Computed values

Sc2CF2 (P-3m1), (0001) surface; r²SCAN; ionization energy: 4.99 eV
BeInF3 (Pca21), (010) surface; r²SCAN+rVV10; ionization energy: 4.17 eV
TaBO4 (I41/amd), (101) surface; r²SCAN; ionization energy: 7.48 eV
(0001) brucite magnesium dihydroxide surface; r²SCAN+rVV10; ionization energy: 4.73 eV
(0001) CsLa3Sb2Te2 surface (P6_3/mmc); r²SCAN+rVV10; ionization energy: 1.43 eV
(10-10) LaHSe surface (P6_3/mmc); r²SCAN+rVV10; ionization energy: 5.41 eV
(001) tin(IV) sulfide surface (P4_2/nmc); r²SCAN+rVV10; ionization energy: 6.41 eV; vs measured: SnS2 (2H polytype, hexagonal layered, P-3m1): ionisation energy 6.44 eV (single crystal, (001) face, 300 K, XPS valence band and secondary electron cut-off)
(110) LiSi2N3 surface (Cmc2_1); r²SCAN; ionization energy: 5.67 eV
(001) BiRhF8 surface (P-1); r²SCAN+rVV10; ionization energy: 8.69 eV
(100) BaIn2GeTe6 surface (I422); r²SCAN+rVV10; ionization energy: 5.29 eV
(11-20) Nd3YTi4O14 surface (R-3m); r²SCAN (remark: 4f levels left out); ionization energy: 5.91 eV
(0001) ZnSiCl surface (P-3m1); r²SCAN+rVV10; ionization energy: 4.67 eV